B2 ruthenium monosilicide, -3.6% [111] uniaxial strain, lateral dimensions fixed by PBEsol (remark: without LO-TO splitting) -> highest-frequency Γ mode without LO–TO splitting 333 1/cm
C40 VSi2 (P6222), +1% biaxial strain in the (11-20) plane by r2SCAN -> mean atomic volume 12.7 Å3/atom [expt.: unstrained VSi2 (P6422): volume 12.82 Å³/atom (diffraction)]
MgRh₅ (#189), +2% (0001) biaxial strain by r2SCAN -> lowest optical phonon frequency at Γ (imaginary shown as negative) 122.3 1/cm
GaVO4 (I-4) by mBEEF (remark: doubtful) -> directionally averaged hole effective mass (harmonic mean) 5.075 m_0
SrLaO₄ (#8) by PBEsol (remark: doubtful: a missing or small moment may come from starting with too little spin, or none; without LO-TO splitting) -> highest-frequency Γ mode without LO–TO splitting 1022 1/cm
ordered RbSbS₀.₅Te₀.₅Se (#1) by PBEsol -> ⟨ε∞⟩ 6.771, n∞ (orientational average) 2.602
RbIrS₂ (#160) by r2SCAN -> lowest optical phonon frequency at Γ (imaginary shown as negative) 78.37 1/cm, average κL at 300 K 15.04 W/(m·K), κ_lat ⊥ c at 300 K 20.53 W/(m·K), lattice thermal conductivity in the c direction at 300 K 4.047 W/(m·K), mean phonon thermal conductivity κph at 300 K, excluding phonon-isotope scattering 15.67 W/(m·K)
LaNiAl4Ge2 (R-3m) by r2SCAN (remark: without LO-TO splitting) -> highest-frequency Γ mode without LO–TO splitting 336 1/cm
Ti₂PtAl₃ (#156) by PBEsol -> compression modulus 121 GPa
dicalcium iron hexahydride (Ca₂FeH₆) (#225) by B3LYP -> theoretical minimum direct band gap 4.219 eV
BaCdO2 (Pnma) by PBEsol (remark: doubtful) -> ⟨ε∞⟩ 5.306, n∞ (orientational average) 2.304
SnCd₃SSe₃ (#160), at 0.5 GPa by r2SCAN -> lowest optical phonon frequency at Γ (imaginary shown as negative) 48.83 1/cm
InScAl2Sb4 (I-4) by r2SCAN -> theoretical band gap 1.15 eV
CuAu-ordered In₀.₅Ga₀.₅P, m/n superlattice, m = 1, n = 1 by PET-OMAD-S (machine-learned potential) -> average κL at 300 K 48.10 W/(m·K), κ_lat ⊥ c at 300 K 50.95 W/(m·K), lattice thermal conductivity in the c direction at 300 K 42.40 W/(m·K), mean phonon thermal conductivity κph at 300 K, excluding phonon-isotope scattering 49.58 W/(m·K)
bismuth oxytelluride (Bi₂O₂Te) (#139), uniaxial strain ε = +1% along [001] by WC -> density of states within about 0.2 eV of the Fermi energy 0.071 states/eV per atom
Ru₃InSi₂ (#123) by PET-MAD-S 1.6 (machine-learned potential) -> lowest optical phonon frequency at Γ (imaginary shown as negative) 52.25 1/cm
CuHg₂GaS₄ (#82) by HSE06 -> CBM effective mass 0.12 m_0
Ti2TaVMn (Fmm2) by r2SCAN -> net spin moment 0.61 μ_B/atom
Ca₂Ir₃As (#166) by optB88-vdW (remark: doubtful: it includes the strain energy of another functional's geometry) -> formation energy -0.60 eV/atom
ordered Mg₀.₅Zn₀.₅S₀.₇₅Se₀.₂₅ (#156), uniaxial strain ε = -1% along [11-20] by PBEsol -> εs 8.2
Ge2O3 (P21/c) by PBEsol -> theoretical band gap 1.92 eV
orthorhombic GeS (Pnma), -0.8% uniaxial strain along [001] by LDA (remark: doubtful: it relaxed to a cell whose proportions differ from the given one's by over 8%) -> theoretical band gap 0.61 eV [expt.: unstrained GeS (Pnma): band gap 1.77 eV (298 K)]
ZrW2S5Se (Cm), at 4.5 GPa by r²SCAN+rVV10 (remark: without LO-TO splitting) -> highest-frequency Γ mode without LO–TO splitting 440 1/cm
ordered GaTe₀.₇₅Se₀.₂₅ (#156), at 6 GPa by optPBE-vdW (remark: without LO-TO splitting) -> highest-frequency Γ mode without LO–TO splitting 305 1/cm